Calculated properties

| compound | symmetry | system | functional | remark | result | experiment |
|---|---|---|---|---|---|---|
| orthorhombic BaYAgSe₃ | Cmcm, orthorhombic | +1% biaxial strain in the (001) plane | DFT-r2SCAN | - | unit-cell parameter a 4.316 Å; b-axis lattice constant 14.36 Å; c-axis length 10.69 Å; D_calc 5.725 g cm⁻³; mean nearest-neighbour (NN) spacing 2.779 Å; d_min(Ag–first shell) 2.616 Å | BaYAgSe3 (Cmcm): a = 4.239, b = 14.03, c = 10.636 Å (diffraction, on the paper's own axes) |
| tetragonal Ni₅CuSi₄ | P4/mmm, tetragonal | - | MACE-MPA-0 (machine-learned potential) | without LO-TO splitting | highest-frequency Γ mode without LO–TO splitting 340 1/cm | - |
| rhombohedral HgIn₄P₄Se | R3m, rhombohedral | - | TPSS | - | computed minimum direct band gap 0.369 eV | - |
| rhombohedral SrAl₂SnO₆ | R32, rhombohedral | - | DFT-HSE06 | - | computed minimum direct band gap 2.155 eV | - |
| Ta2IrAl3 | P63/mmc | at 4 GPa | DFT-r2SCAN | - | average volume per atom 15.0 Å³ per atom | - |
| triclinic C₁₄H₁₂O₈S₄ | P1̄, triclinic | -0.5% uniaxial strain along [001] | r2SCAN+D3(BJ) | - | unit-cell parameter a 6.844 Å; b-axis lattice constant 7.775 Å; c-axis length 8.328 Å; D_calc 1.733 g cm⁻³; mean nearest-neighbour (NN) spacing 1.249 Å; d_min(S–first shell) 1.736 Å | C14H12O8S4 (P-1): a = 6.867, b = 7.878, c = 8.434 Å (single crystal, 100 K, single-crystal X-ray diffraction, on the paper's own axes) |
| trigonal Fe₂Ni | P3̄m1, trigonal | - | HSE12 | doubtful | average volume per atom 12.4 Å³ per atom | - |
| YPb2 | Cmcm | - | MACE-MPA-0 (machine-learned potential) | - | average volume per atom 29.1 Å³ per atom | volume 27.77 Å³/atom (diffraction) |
| orthorhombic ordered Sr₀.₅Ca₀.₅SnO₃ | Pmn2₁, orthorhombic | - | DFT-r2SCAN | - | ΔEf -2.51 eV/atom | - |
| VMoFe2As4 | Pm | - | PET-OMat-S (machine-learned potential) | - | lowest optical phonon frequency at Γ (imaginary shown as negative) 102.5 1/cm | - |
| hexagonal Zn₃S₂Se | P6₃mc, hexagonal | at 2 GPa | DFT-PBEsol | - | average volume per atom 19.8 Å³ per atom | - |
| monoclinic CaPdGe | P2₁/c, monoclinic | - | DFT-PBEsol | - | D_calc 6.064 g cm⁻³; mean nearest-neighbour (NN) spacing 2.614 Å; unit-cell parameter a 5.949 Å; b-axis lattice constant 5.710 Å; c-axis length 7.855 Å; cell angle beta (conventional cell) 115.9 degrees | - |
| tetragonal CoRu₂Ni₂ | I4mm, tetragonal | - | PET-OMat-S (machine-learned potential) | - | elastic stiffness coefficient c44 161.2 GPa; Hill-averaged Poisson ratio 0.275; polycrystalline P-wave velocity 5.839 km/s; transverse wave speed cT in a polycrystalline solid 3.254 km/s; Debye temperature from elastic constants 471.1 K | - |
| orthorhombic ordered Sr₁.₅Ca₀.₅Au₃Ag | F222, orthorhombic | at 1 GPa | DFT-r2SCAN | - | average volume per atom 24.5 Å³ per atom | - |
| monoclinic AuCu₅Sn₆ | C2/m, monoclinic | - | optB88-vdW | doubtful: it includes the strain energy of another functional's geometry | ΔEf 0.08 eV/atom | - |
| orthorhombic BaSrZnBi₂ | Cmc2₁, orthorhombic | - | DFT-PBEsol | - | average volume per atom 34.5 Å³ per atom | - |
| monoclinic ordered In₀.₇₅Al₀.₂₅P₀.₅As₀.₅ | Cm, monoclinic | - | DFT-PBEsol | - | D_calc 4.771 g cm⁻³; mean nearest-neighbour (NN) spacing 2.490 Å; unit-cell parameter a 15.40 Å; b-axis lattice constant 4.146 Å; c-axis length 14.36 Å; cell angle beta (conventional cell) 117.7 degrees | - |
| rhombohedral Ga₂B₃NSb₄ | R3m, rhombohedral | - | r2SCAN-L | - | density of states N(E) averaged over approximately EF ± 0.2 eV 0.282 states/eV per atom | - |
| tetragonal Y₄Ag₃Zn | P4/mmm, tetragonal | - | DFT-r2SCAN | - | unit-cell parameter a 3.608 Å; c-axis length 14.44 Å; D_calc 6.579 g cm⁻³; mean nearest-neighbour (NN) spacing 3.118 Å; d_min(Y–first shell) 3.089 Å; longest center-to-vertex distance in the Y coordination polyhedron 3.650 Å | - |
| rhombohedral Y₂SiSe | R3̄m, rhombohedral | - | DFT-HSE06 | - | bulk modulus K 69 GPa | - |
| trigonal ordered Ge₀.₂Si₀.₈C | P3m1, trigonal | - | GFN1-xTB (tight binding) | without LO-TO splitting | highest-frequency Γ mode without LO–TO splitting 772 1/cm | - |
| orthorhombic GeH₄ | P2₁2₁2₁, orthorhombic | - | DFT-HSE06 | - | optical absorption threshold at 10 per micron 7.637 eV; spectral reflectance at 589 nm 5.277 %; n(589 nm) 1.597; optical extinction coefficient at a wavelength of 589 nm 0.000; n(193 nm) 1.940; optical extinction coefficient at a wavelength of 193 nm 0.000 | - |
| Pd9NiIn2 | P4/mmm | - | DFT-PBEsol | - | unit-cell parameter a 3.926 Å; c-axis length 11.63 Å; D_calc 11.54 g cm⁻³; mean nearest-neighbour (NN) spacing 2.722 Å | - |
| Nb3Pd4Si4 | Immm | - | DFT-PBEsol | - | Debye temperature from elastic constants 402.8 K | - |
| trigonal Nb₂C | P3̄m1, trigonal | - | rev-vdW-DF2 | - | density of states N(E) averaged over approximately EF ± 0.2 eV 0.457 states/eV per atom | - |
| Sc2FeAlC | P4/mmm | at 12 GPa | DFT-r2SCAN | - | unit-cell parameter a 4.408 Å; c-axis length 3.578 Å; D_calc 4.414 g cm⁻³; mean nearest-neighbour (NN) spacing 2.165 Å; d_min(Fe–first shell) 1.789 Å; longest center-to-vertex distance in the Fe coordination polyhedron 1.789 Å | - |
| tetragonal MnPtCu₂ | P4/mmm, tetragonal | - | DFT (LDA) | - | bulk modulus K 199 GPa | - |
| Cs2Ba2PAs | P4mm | - | B1WC | - | computed minimum direct band gap 1.734 eV | - |
| rhombohedral MgSnN₂ | R3̄m, rhombohedral | - | B1WC | - | average volume per atom 11.0 Å³ per atom | - |
| orthorhombic BaAu₂HfSe₄ | I222, orthorhombic | - | DFT-PBEsol | - | harmonic mean of the directional hole effective masses 0.482 m0; GH 7.29 GPa; isotropic Young's modulus in the Voigt–Reuss–Hill (VRH) scheme 20.37 GPa; Hill-averaged Poisson ratio 0.397; polycrystalline P-wave velocity 2.340 km/s | - |
| hexagonal Na₂Se | P6₃/mmc, hexagonal | - | DFT-PBEsol | - | average volume per atom 22.5 Å³ per atom | Na2Se (Fm-3m): volume 26.31 Å³/atom (diffraction) |
| orthorhombic Ti₂V₂CN₃ | Cmmm, orthorhombic | +2.4% uniaxial strain along [001] | DFT-PBEsol | - | density of states N(E) averaged over approximately EF ± 0.2 eV 0.510 states/eV per atom; total energy per atom referenced to zero strain 6.941 meV atom⁻¹; applied uniaxial stress (σ > 0 for tension) 10.92 GPa | - |